A (11-20) slab of ordered In<sub>0.5</sub>Al<sub>0.5</sub>N in #160 (6.6 Å film) was studied in DFT (r2SCAN), where its calculated smallest valence-to-conduction band gap at the same k-point equals 1.486 eV. When In0.5Al0.5N (alloy, wurtzite, P63mc) is measured, the optical gap is 2.56 eV (film, sputtered on sapphire, degenerate n-type 10^20-10^21 cm-3, Burstein-Moss shifted).

Within HSE06@PBE, SnPtS<sub>2</sub>Se<sub>2</sub> in #6 is found to have a calculated smallest valence-to-conduction band gap at the same k-point of 1.037 eV.

A sheet of ordered W<sub>0.5</sub>Mo<sub>0.5</sub>Se<sub>2</sub> in #6 (4 layers) was studied in HSE06@PBE, where its calculated smallest valence-to-conduction band gap at the same k-point equals 1.658 eV. Measurements on bulk W0.5Mo0.5Se2 (alloy, P63/mmc) find a smallest direct gap of 1.6 eV (80 K, reflectance).

A (110) slab of half-Heusler TiPtGe in #216 (4.2 Å film) was studied in hybrid DFT (HSE06) (remark: doubtful: the step to a band edge, which was taken from another method's bands, may not hold here), where its calculated smallest valence-to-conduction band gap at the same k-point equals 0.725 eV.